DFT results

Calculations on Nb5Sn3 (I4/mcm) with PBE+SOC yield a density of states N(E) averaged over approximately E_F ± 0.4 eV of 0.561 states/eV per atom.

With DFT (PBEsol), we obtain for GaPd5As (P4/mmm, tetragonal) (-1% [110] uniaxial strain) an average Poisson strain of 0.313 %.

With LAK, we obtain for HfPbO3 (Pm-3m, cubic) (same cell size and shape as PbTiO3) a CBM effective mass of 0.28 m0.

With PET-OMat-S (machine-learned potential), we obtain for ordered AlAs0.5Sb0.5 (Pmn21, orthorhombic) a frequency of the lowest Γ-point optical mode (negative values denote imaginary frequencies) of 61.04 cm^-1.

Calculations on ZrVS2Se2 (Pm) (+2% uniaxial strain along [001]) with PBE+D3(BJ) yield a longest Se–X distance (X = first-shell neighbor) of 2.689 Å and an average Poisson strain of -0.452 %.

With DFT (PBE), we obtain for In2PO5 (P-1) (-1% biaxial strain in the (001) plane) a CBM effective mass of 0.61 m0.

Calculations on Fe2BiAsO6 (R3) (spins alternating (10-11) planes) with PBE+U (remark: doubtful: it includes the strain energy of another functional's geometry) yield a total energy with respect to the ferromagnetically initialised solution of -780.3 meV per Fe atom.

Calculations on hcp Cu (ε_biax = +2.4% in the (11-20) plane, all other strains zero) with DFT (PBEsol) (remark: doubtful) yield a strain energy E_s of 13.42 meV/atom.

Calculations on Li3NbO8 (I-42m) with MACE-MPA-0 (machine-learned potential) (remark: without LO-TO splitting) yield a highest Γ-point phonon frequency of 842 cm^-1.

Calculations on Ni4BC (I422, tetragonal) with PET-OMat-S (machine-learned potential) yield a formation energy per atom of 0.10 eV atom⁻¹.

With DFT (PBEsol), we obtain for ordered Na0.5Li0.5NbO3 (R3, rhombohedral) (biaxially strained by +2.4% in the (0001) plane) (remark: doubtful) a CBM effective mass of 1.32 m0.

With rigid-ion Morse (force field), we obtain for ordered Ba0.5Sr0.5TiO3 (P4mm, tetragonal) (remark: doubtful; without LO-TO splitting) a highest Γ-point phonon frequency of 697 cm^-1.

Calculations on ZnK6Se4 (P63mc, hexagonal) with SCAN (remark: doubtful: it includes the strain energy of another functional's geometry) yield a formation energy per atom of -1.25 eV atom⁻¹.

Calculations on rhombohedral LaAlO3 (R-3c) (+3% uniaxial strain along [0001]) with GW (G0W0 from PBE) yield a computed bandgap energy of 5.64 eV. As measured, unstrained LaAlO3 (rhombohedral perovskite, R-3c) has a band gap of 5.5 eV (single crystal, 300 K, VUV optical absorption).

With DFT (PBEsol), we obtain for ordered Ga0.625Al0.375P0.5As0.5 (Cm, monoclinic) a ⟨d⟩ from the Ga site to its 4 NNs of 2.406 Å.

With PET-MAD-S 1.6+D3(BJ) (machine-learned potential), we obtain for ordered Hf0.5Zr0.5SSe (Cm, monoclinic) (+0.75% [001] uniaxial strain) a strain energy E_s of 0.469 meV/atom and a stress along the uniaxial loading direction (positive for tension) of 0.862 GPa.

Calculations on hexagonal La2O3 (P-3m1, trigonal) (ε_biax = +3% in the (0001) plane, all other strains zero) with r2SCAN meta-GGA yield a harmonic mean of the directional hole effective masses of 1.808 m0.

With DFT (PBE), we obtain for Sn2Tl2H5Br (P4/mmm, tetragonal) (external pressure of 1 GPa) a mean atomic volume of 20.4 Å³/atom.

With GFN1-xTB (tight binding), we obtain for Al3P2As (Pmm2, orthorhombic) a K_0 of 70 GPa.

With MACE-MPA-0 (machine-learned potential), we obtain for SnHfCa2O6 (P4/mmm, tetragonal) a formation energy per atom of -2.82 eV atom⁻¹.

With vdW-DF2, we obtain for ScAlN2 (P3m1) (+3.6% uniaxial strain along [11-20]) a mean atomic volume of 13.4 Å³/atom.

With DFT (PBEsol), we obtain for ZrCeBa2O6 (P4/mmm, tetragonal) (-1.2% [110] uniaxial strain) a strain energy E_s of 1.803 meV/atom and a stress along the uniaxial loading direction (positive for tension) of -2.856 GPa.

Calculations on MgO (Fm-3m) with GW (G0W0 from PBE) yield a computed E_g (direct) of 7.650 eV. Measurements on it find a band gap of 7.8 eV (rock-salt, approximate).

Calculations on Mg2GeSiN4 (Pc) with revPBE+D3 yield a harmonic mean of the directional hole effective masses of 1.691 m0.

With DFT (PBEsol), we obtain for HfZnO3 (Cm, monoclinic) a CBM effective mass of 0.36 m0.

Calculations on ordered Ge0.5Si2.5N4 (I-4, tetragonal) (biaxially strained by +1.5% in the (100) plane) with DFT (PBE) yield a length of lattice vector c of 6.683 Å, a volumetric mass density of 3.783 g/cm3, a mean nearest-neighbor separation of 1.765 Å, a d_min(Si–first shell) of 1.746 Å, a longest Si–X distance (X = first-shell neighbor) of 1.785 Å and an out-of-plane strain normal to (100) of -1.516 %.

Calculations on ordered Sn0.375Si0.125Ge0.5 (P-43m, cubic) (biaxially strained by +2.4% in the (001) plane) with GFN1-xTB (tight binding) yield a strain energy E_s of 7.413 meV/atom and an average in-plane stress (tensile positive) of 1.784 GPa.

With MACE-MPA-0 (machine-learned potential), we obtain for SnGeSi10 (Cm) (-3.6% biaxial strain in the (010) plane) a mean atomic volume of 20.8 Å³/atom.

With DFT (PBE), we obtain for TiP-type HfP a density of states N(E) averaged over approximately E_F ± 0.2 eV of 0.246 states/eV per atom.

With DFT (PBE), we obtain for delafossite AlAuO2 (R-3m, rhombohedral) a CBM effective mass of 0.52 m0.

Calculations on AlGaInP3 (C222, orthorhombic) with DFT (PBEsol) yield a volumetric mass density of 3.851 g/cm3, a mean nearest-neighbor separation of 2.397 Å, a cell length a of 5.586 Å, a b-axis lattice constant of 16.84 Å and a length of lattice vector c of 5.584 Å.

With DFT (PBE), we obtain for a sheet of HfTiS4 (+1% biaxial strain in its plane) a computed bandgap energy of 0.56 eV.